DFT results

PBEsol run on InBiO4 (Cmmm), +0.75% biaxial strain in the (001) plane (remark: without LO-TO splitting) finished: highest phonon wavenumber at q = 0 (without LO–TO splitting) = 643 1/cm
Hartree-Fock run on tetragonal CuZn2GaTe4 (I-42m, #121), under biaxial strain of +0.8% in the (100) plane (remark: without LO-TO splitting) finished: highest phonon wavenumber at q = 0 (without LO–TO splitting) = 205 1/cm
SevenNet-0 (machine-learned potential) run on V5Ru (Cmmm) (remark: doubtful: it relaxed to a cell whose proportions differ from the given one's by over 8%; without LO-TO splitting) finished: highest phonon wavenumber at q = 0 (without LO–TO splitting) = 256 1/cm
GFN1-xTB (tight binding) run on tetragonal W8Hg (I4/mmm, #139) (remark: without LO-TO splitting) finished: highest phonon wavenumber at q = 0 (without LO–TO splitting) = 211 1/cm
SOGGA run on Ga3AlSb4 (Amm2) (remark: without LO-TO splitting) finished: highest phonon wavenumber at q = 0 (without LO–TO splitting) = 325 1/cm
PBEsol run on chalcopyrite CuInS2, under biaxial strain of +1.5% in the (001) plane (remark: without LO-TO splitting) finished: highest phonon wavenumber at q = 0 (without LO–TO splitting) = 313 1/cm; vs measured: unstrained CuInS2 (I-42d): highest zone-centre phonon = 328 cm⁻¹ (infrared spectroscopy)
PBEsol run on trigonal CuAsS (P-3m1, #164), under biaxial strain of -1.6% in the (10-10) plane (remark: without LO-TO splitting) finished: highest phonon wavenumber at q = 0 (without LO–TO splitting) = 364 1/cm
PET-MAD-S 1.6 (machine-learned potential) run on tetragonal TiPt2In (P4/mmm, #123), in the unit cell of ScPt2In (remark: without LO-TO splitting) finished: highest phonon wavenumber at q = 0 (without LO–TO splitting) = 249 1/cm
r2SCAN run on monoclinic MoGeO2 (C2/m, #12), under biaxial strain of -3% in the (010) plane (remark: without LO-TO splitting) finished: highest phonon wavenumber at q = 0 (without LO–TO splitting) = 623 1/cm
PBEsol run on monoclinic BeMg3Te4 (Cm, #8), -0.5% [010] uniaxial strain (remark: without LO-TO splitting) finished: highest phonon wavenumber at q = 0 (without LO–TO splitting) = 438 1/cm
PET-OMAD-S (machine-learned potential) run on Hf4CN3 (Pmmm) (remark: without LO-TO splitting) finished: highest phonon wavenumber at q = 0 (without LO–TO splitting) = 629 1/cm
AM05 run on rhombohedral CdGeN2 (R-3m, #166) (remark: without LO-TO splitting) finished: highest phonon wavenumber at q = 0 (without LO–TO splitting) = 869 1/cm
MACE-MPA-0 (machine-learned potential) run on trigonal MgLaNi2P2 (P-3m1, #164) (remark: without LO-TO splitting) finished: highest phonon wavenumber at q = 0 (without LO–TO splitting) = 297 1/cm
r2SCAN run on beta-HfMo2O8 (C2/c), +3% uniaxial strain along [100] (remark: without LO-TO splitting) finished: highest phonon wavenumber at q = 0 (without LO–TO splitting) = 1018 1/cm
r2SCAN run on rhombohedral In3GaS6 (R3, #146) (remark: without LO-TO splitting) finished: highest phonon wavenumber at q = 0 (without LO–TO splitting) = 348 1/cm
r2SCAN run on tetragonal InAl3P4 (P-4m2, #115) (remark: without LO-TO splitting) finished: highest phonon wavenumber at q = 0 (without LO–TO splitting) = 462 1/cm